Simulation summary

Within HSE06, orthorhombic MoCoSi (space group Pnma, #62) is found to have an atomic volume of 12.2 Å^3/atom.
Within MS1, monoclinic Hf3TaSe4Te4 (space group Cm, #8) is found to have a calculated band gap of 0.00 eV.
Within WC, Se_Te (site 2 of 5) in tetragonal La4SbTe7 (space group P-4m2, #115) (substitution level 1/14) (remark: doubtful) is found to have an average DOS within approximately ±0.4 eV of the Fermi level of 0.210 states/eV per atom.
Within PBEsol, neutral O_i in rhombohedral Zr2Ti3C5 (space group R-3m, #166) (relative to the pure elements, supercell of 40 atoms) is found to have a ΔEf of 0.92 eV.
trigonal NiCu3Al6 (space group P3m1, #156) was studied in PET-OMat-S (machine-learned potential), where its C44 equals 56.59 GPa, its Hill-averaged Poisson ratio equals 0.268, its longitudinal sound velocity vl (polycrystalline) equals 6.430 km s⁻¹, its transverse sound velocity vt of the polycrystalline aggregate equals 3.618 km s⁻¹ and its θD from elastic constants equals 491.1 K.
Within r2SCAN, the (100) facet of monoclinic Nb5V (space group C2/m, #12) (slab thickness = 14.5 Å) is found to have a specific surface energy of 2.29 J/m².
Within MACE-MPA-0 (machine-learned potential), monoclinic In4GaPAs4 (space group Cm, #8) is found to have an enthalpy of formation of -0.26 eV per atom.
Within r2SCAN, neutral Mg_Mo in rhombohedral Mg3MoO6 (space group R3, #146) (calculated in a cell of 70 atoms) is found to have a calculated largest spacing between adjacent energy levels near the Fermi level of 2.007 eV and a calculated energy separation between the highest filled and lowest empty states of 0.000 eV.
trigonal ZrMoWO8 (space group P3m1, #156) was studied in HSE06+D3, where its atomic volume equals 16.7 Å^3/atom.
The (001) facet of orthorhombic MgScGa (space group Pnma, #62) (slab thickness = 12.5 Å) was studied in r2SCAN, where its specific surface energy equals 1.38 J/m².
In_Cu in 3R-CuAlO2 (substitution level 1/7) was studied in PET-OMAD-S (machine-learned potential), where its substitution energy E_sub equals 0.77 eV.
Within r2SCAN+D3(BJ), Al_Pt in monoclinic PtS2O8 (space group C2/m, #12) (substitution level 1/4) is found to have a cell parameter a of 9.496 Å, a unit-cell parameter b of 6.709 Å, a c-axis length of 4.526 Å, a ⟨d⟩ from the doped site to its 6 NNs of 1.916 Å and a relative change in mean atomic volume of -1.204 %.
Neutral Vac_Ti in tetragonal TiMoN (space group P4/nmm, #129) (relative to the pure elements, supercell of 24 atoms) was studied in PET-OMAD-S (machine-learned potential), where its ΔEf equals 4.87 eV.
monoclinic TiSn3S4Te4 (space group C2/m, #12) was studied in HISS, where its average DOS within approximately ±0.4 eV of the Fermi level equals 0.184 states/eV per atom.
Neutral B_i in monoclinic Ag7Cu2 (space group C2/m, #12) (calculated in a cell of 36 atoms) was studied in r2SCAN+D3(BJ)-ATM, where its average DOS within approximately ±0.4 eV of the Fermi level equals 0.255 states/eV per atom.
orthorhombic SnTe (space group Pnma, #62) was studied in rVV10, where its atomic volume equals 34.1 Å^3/atom. In experiments on SnTe (Fm-3m), the volume is 31.11 Å³/atom (diffraction).
Within r2SCAN, chalcopyrite CdSnAs2 (space group I-42d, #122) is found to have a cell parameter a of 6.152 Å and a c-axis length of 12.00 Å. When it is measured, a = 6.089, c = 11.925 Å (chalcopyrite, 298 K).
hexagonal ZrCuSn (space group P-6m2, #187) was studied in HSE06, where its average DOS within approximately ±0.2 eV of the Fermi level equals 0.357 states/eV per atom.
The (111) facet of cubic Ca2RuH6 (space group Fm-3m, #225) (slab thickness = 4.1 Å) was studied in r2SCAN+D3(BJ)-ATM, where its electron affinity χ equals 0.86 eV.
Within rev-vdW-DF2, the (10-10) facet of hexagonal TaMoSi (space group P-62m, #189) (slab thickness = 6.0 Å) is found to have a calculated band gap of 0.00 eV.
Within PBEsol+DMFT, the (10-11) facet of rhombohedral Y4Ru2Ag (space group R-3m, #166) (slab thickness = 8.2 Å) is found to have a largest long-lived d-shell local moment in the paramagnetic state of 0.042 μ_B, a largest equal-time local magnetic moment of any d shell of 1.457 μ_B and a quasiparticle mass enhancement factor m*/mb of 1.037.
The (100) facet of tetragonal BaAu2GaAl (space group P4/nmm, #129) (slab thickness = 6.9 Å) was studied in r2SCAN, where its work function φ equals 3.28 eV.
Neutral Va_Mo (next to 8 Mo) in cubic V3Mo5 (space group Im-3m, #229) (calculated in a cell of 32 atoms) was studied in r2SCAN+SOC, where its average DOS within approximately ±0.4 eV of the Fermi level equals 0.751 states/eV per atom.
The (110) facet of tetragonal TiPtO4 (space group I4_1md, #109) (slab thickness = 13.8 Å) was studied in HSE06, where its ionization energy equals 8.01 eV.